Simulation summary

PET-OMat-S (machine-learned potential) run on monoclinic Ni4Au [C2/m, monoclinic] finished: volume per atom = 12.5 Å³/atom
GGA-PBEsol run on MgZn2O3 [I-4m2] finished: calculated bandgap = 1.41 eV; vs measured: MgZn2O3 (alloy, P63mc): band gap = 3.99 eV (film, optical transmission)
r²SCAN run on tetragonal La2ZrInO [P4/mmm, tetragonal] finished: volume per atom = 23.9 Å³/atom
HSE run on orthorhombic Ca2Co2BSi [Immm, orthorhombic] finished: calculated bandgap = 0.00 eV
r²SCAN run on orthorhombic TaNbSb2O10 [Amm2, orthorhombic] finished: crystallographic density Dx = 4.774 g/cm3, average distance from each atom to its closest neighbor = 1.875 Å, lattice parameter along the a axis = 7.095 Å, cell length b = 7.030 Å, cell length c = 9.446 Å, average distance from the Sb site to its 5 nearest neighbors = 1.921 Å
r2SCAN-L run on trigonal TiMoN2 [P312, trigonal] finished: volume per atom = 9.9 Å³/atom
GGA-PBEsol run on orthorhombic Mg2HgZnSe4 [Pmm2, orthorhombic] (remark: doubtful) finished: static k value = 11.1
HSE06+BSE run on tetragonal SrCaO2 [P4/mmm, tetragonal], 1:1 superlattice finished: refractive index at 589 nm including excitonic effects = 2.082
r2SCAN+rVV10 run on Ba2Cu [C2/m] finished: average DOS within approximately ±0.4 eV of the Fermi level = 0.890 states/eV per atom
GGA-PBEsol run on monoclinic Sr2AgSn3 [Cm, monoclinic] finished: lattice parameter along the a axis = 11.54 Å, cell length b = 5.044 Å, cell length c = 7.793 Å, crystallographic density Dx = 6.341 g/cm3, average distance from each atom to its closest neighbor = 3.038 Å, conventional unit cell angle β = 132.4 degrees
r²SCAN run on tetragonal In4SbPBi2 [I-4, tetragonal] (remark: without LO-TO splitting) finished: maximum zone-center phonon frequency (no LO-TO splitting) = 289 cm⁻¹
HSE run on rhombohedral Ti5Si [R32, rhombohedral] finished: wavenumber of the lowest-lying optical phonon at the Brillouin zone centre (negative if imaginary) = 131.6 cm⁻¹